DFT results

PET-OMat-S (machine-learned potential) predicts that trigonal SnSi3 (No. 156) (using the GeSi3 cell parameters) has a bulk modulus of 110 GPa.
PBE+D4 predicts that monoclinic InGaAl2N4 (No. 6) has a calculated smallest direct gap of 1.686 eV.
r2SCAN meta-GGA predicts that trigonal W2SSe3 (No. 156) (remark: doubtful: it includes the strain energy of another functional's geometry) has a formation energy of -0.66 eV per atom.
HSE06@PBE gives rhombohedral Bi2TeO6 (No. 148) a calculated smallest direct gap of 4.098 eV.
r2SCAN meta-GGA gives trigonal WMoN2 (No. 164) (+2% (11-20) biaxial strain) a strain normal to the (11-20) plane of -1.447 %.
DFT (PBEsol) gives V2CO (P-6m2) (remark: doubtful) a density of states within about 0.2 eV of the Fermi level of 0.140 states/eV per atom.
DFT (PBEsol) predicts that K2CaC2O6 (R-3m) (-3% biaxial strain in the (10-10) plane) has an energy relative to the unstrained cell of 8.692 meV/atom and a mean in-plane stress, positive in tension of -3.305 GPa.
DFT (PBEsol) gives hexagonal HfRe2 (No. 194) a calculated band gap of 0.00 eV. In the lab, HfRe2 (P63/mmc) shows a band gap of 0 eV (a metal, no gap).
GFN1-xTB (tight binding) predicts that trigonal Si4C3Ge (No. 156) (under 1.5 GPa) has a density of states within about 0.2 eV of the Fermi level of 0.204 states/eV per atom.
r2SCAN meta-GGA predicts that monoclinic NbWTi2O8 (No. 8) has a density of 5.586 g/cm³, a mean distance to the nearest neighbour of 1.868 Å, a lattice constant a of 12.81 Å, a lattice constant b of 3.804 Å, a lattice constant c of 6.579 Å and a β of the conventional cell of 111.9 °.
HSEsol predicts that orthorhombic copper gallium disulfide (No. 38) (remark: doubtful: it includes the strain energy of another functional's geometry) has an energy relative to the I-42d order of 111.6 meV/atom.
PBE+D2 gives MgZnO2 (P3m1) (-4.5% biaxial strain in the (0001) plane) a calculated band gap of 1.86 eV. In the lab, Mg0.5Zn0.5O (alloy) shows a band gap of 4.5 eV (film, metastable solid solution).
DFT (PBEsol) predicts that tetragonal CsGeI2Br (No. 123) has a formation energy of -1.09 eV per atom.
r2SCAN meta-GGA predicts that orthorhombic Ru5Ni3Ag2 (No. 65) (remark: doubtful: it includes the strain energy of another functional's geometry) has a formation energy of 0.49 eV per atom.
SevenNet-0 (machine-learned potential) gives trigonal Na2CoCrO4 (No. 164) a shear modulus (Hill average) of 37.83 GPa, a Young's modulus (Hill average) of 98.62 GPa, an elastic constant C11 of 151.9 GPa, an elastic constant C12 of 66.68 GPa, an elastic constant C13 of 36.59 GPa and an elastic constant C33 of 169.1 GPa.
DFT (PBE) predicts that BaMgB8 (Pmn21) (on the lattice of CaMgB8) has a mean distance to the nearest neighbour of 1.870 Å and a mean distance from the Ba site to its 15 nearest neighbours of 2.805 Å.
DFT (PBE) gives orthorhombic Ba3ZrTi2O9 (No. 25) (under 8 GPa) a calculated smallest direct gap of 2.508 eV.
DFT (PBEsol) gives zinc(II) oxide (-1.5% [11-20] uniaxial strain) an energy relative to the unstrained cell of 0.928 meV/atom and a uniaxial stress, positive in tension of -1.736 GPa.
LDA (VWN) gives tetragonal Co4BC (No. 97) (moments aligned ferromagnetically) a density of states within about 0.2 eV of the Fermi level of 1.178 states/eV per atom, a spin polarisation near the Fermi level of -48.74 % and a largest spin moment on one atom of 0.830 μB.
DFT (PBE) predicts that hP12-tungsten diboride (-0.5% (10-10) biaxial strain) has a lattice constant c of 13.99 Å, a density of 12.38 g/cm³, a mean distance to the nearest neighbour of 1.936 Å, a shortest distance from B to its first shell of neighbours of 1.738 Å, a longest distance from B to its first shell of neighbours of 1.859 Å and a strain normal to the (10-10) plane of 0.272 %. When unstrained WB2 (hexagonal) is measured, the density is 12.75 g/cm³. When unstrained WB2 (hexagonal, P63/mmc) is measured, a = 2.983, c = 13.879 Å.
DFT (PBE) predicts that Ge5SSeTe3 (I4mm) has a density of 5.531 g/cm³, a mean distance to the nearest neighbour of 2.675 Å, a lattice constant a of 4.155 Å, a lattice constant c of 29.80 Å and a mean distance from the Ge site to its 6 nearest neighbours of 2.964 Å.
PET-OMat-S (machine-learned potential) gives rhombohedral Li2Cd2NP (No. 160) a volume of 16.1 Å³ per atom.
r2SCAN meta-GGA predicts that rock-salt vanadium monocarbide (No. 225) (under 12 GPa) (remark: without LO-TO splitting) has a highest zone-center phonon of 570 cm⁻¹.
DFT-LDA predicts that trigonal TiMoS3Se (No. 156) has a density of states within about 0.4 eV of the Fermi level of 0.315 states/eV per atom.
vdW-DF-C09 predicts that 1T-tantalum(IV) sulfide (No. 164) has a lowest optical phonon at the zone centre (negative if imaginary) of 221.6 cm⁻¹.
PBE+D3(BJ) predicts that orthorhombic Mo2Se3Te (No. 44) has a lattice constant a of 3.333 Å, a lattice constant b of 26.09 Å, a lattice constant c of 5.762 Å, a density of 7.378 g/cm³, a mean distance to the nearest neighbour of 2.559 Å and a shortest distance from Se to its first shell of neighbours of 2.522 Å.
DFT-LDA predicts that monoclinic zirconium titanate (No. 4) (+1.5% [010] uniaxial strain) has a longest distance from Zr to its first shell of neighbours of 2.199 Å and a mean transverse strain of -0.662 %.
DFT (PBEsol) predicts that WMo4As4P (Cm) has a shortest distance from P to its first shell of neighbours of 2.451 Å and a longest distance from P to its first shell of neighbours of 2.467 Å.
DFT (PBE) gives trigonal Ge5Si3 (No. 156) a volume of 22.5 Å³ per atom.
GFN1-xTB (tight binding) gives hexagonal WSSe (No. 187) a volume of 17.9 Å³ per atom.
DFT (PBE) predicts that cubic perovskite strontium cobaltite (No. 221) (moments aligned ferromagnetically) has a formation energy of -1.67 eV per atom.
DFT (PBE) predicts that orthorhombic MnFePtNi (No. 47) (+0.8% [100] uniaxial strain) has a density of states within about 0.2 eV of the Fermi level of 1.100 states/eV per atom, a spin polarisation near the Fermi level of -39.23 %, a largest spin moment on one atom of 3.324 μB, an energy relative to the unstrained cell of 0.371 meV/atom and a uniaxial stress, positive in tension of 1.119 GPa.